Formula & Space group & Case & Functional & Remark & Result & experiment \\
\hline
Zr₆Ni₂Si₅Ge & P1, No. 1 & middle one of the dopant pairs & DFT-PBEsol & doubtful: the reference from which the result counts may be unsound & binding energy E_b of the defect pair (negative for attraction) 0.118 eV & - \\
Sc₅Pt₄Zn & P4/mmm, No. 123 & - & DFT-PBEsol & - & density of electronic states g(E) within roughly 0.4 eV on either side of the Fermi level 0.636 states/eV per atom & - \\
ZrSn₃S₇Se & Pm, No. 6 & - & rVV10 & - & lowest optical-branch frequency at the BZ center (negative for an imaginary mode) 42.67 1/cm & - \\
Ga₅AlNP₅ & Pm, No. 6 & neutral V_Ga center (site 5 of 5), 24-site supercell, all Δμ = 0 relative to the elemental phases & PET-OMat-S (machine-learned potential) & - & defect formation energy 4.09 eV & - \\
(10-10) MnAl₅ surface & P-62m, No. 189 & 16.2 Å thin film & r²SCAN-L & - & E_vac − E_F 3.77 eV & - \\
Li₂YO₆I & R-3, No. 148 & Te_I center, 1 in every 4 substituted & DD-PBE0 & doubtful: the run may have ended in a false, metastable or unconverged electronic or spin state & calculated widest gap in the density of states around E_F 4.664 eV; calculated electronic gap between occupied and empty levels 0.000 eV & - \\
Al₄C₂SSe & I-4, No. 82 & Cl_Se center, 1 in every 8 substituted & vdW-DF3-opt2 & doubtful: it includes the strain energy of another functional's geometry & substitution energy E_sub 0.58 eV & - \\
Ti3W4 & Fmm2 & (010) surface, 11.3 Å film & DFT-r2SCAN & - & average nearest-neighbour interatomic distance 2.686 Å; film thickness (nucleus to nucleus) 9.361 Å; shortest interatomic distance d_min 2.624 Å & - \\
VPd2Au2 & I4/mmm & neutral V-on-Au antisite, 25-atom cell, from the pure elements & r²SCAN+D3(BJ) & doubtful: it includes the strain energy of another functional's geometry & defect formation energy -0.46 eV & - \\
Ca₃Sc₃ZnS₈ & R-3m, No. 166 & Te_S center (6-fold site), 1 in every 16 substituted & DFT-r2SCAN & - & cell length a 7.599 Å; unit-cell parameter c 19.40 Å; mean distance between the dopant and its 6 nearest neighbours 2.854 Å; change in cell volume per atom 3.034 % & - \\
BaSr₃Ti₄O₁₂ & P4/mmm, No. 123 & Ca_Sr center (site 1 of 2), 1 in every 6 substituted & r²SCAN50+SOC & - & calculated widest gap in the density of states around E_F 6.754 eV; calculated electronic gap between occupied and empty levels 6.754 eV & Ba0.25Sr0.75TiO3 (alloy, Pm-3m): band gap 3.4 eV (film, UV-vis spectrophotometry) \\
Sr3Ti2AlO9 & P-3m1 & - & DFT-r2SCAN & - & density of electronic states g(E) within roughly 0.4 eV on either side of the Fermi level 0.371 states/eV per atom & - \\
(110) MgZn₂Te₃ surface & C222₁, No. 20 & 5.9 Å thin film & HISS & doubtful: it includes the strain energy of another functional's geometry & surface energy per unit area 0.37 J/m² & - \\
(100) Zr₃Ta₂C₅ surface & C2/m, No. 12 & 4.7 Å thin film & r²SCAN+SOC & doubtful: it includes the strain energy of another functional's geometry & surface energy per unit area 4.32 J/m² & - \\
Sr2RhGa & R3m & (11-20) surface, 10.7 Å film & DFT-PBEsol & - & surface energy per unit area 0.73 J/m² & - \\
Pd₃AgSe₆ & R3, No. 146 & Te_Se center (site 1 of 2), 1 in every 24 substituted & DFT-HSE06 & - & substitution energy E_sub -0.09 eV & - \\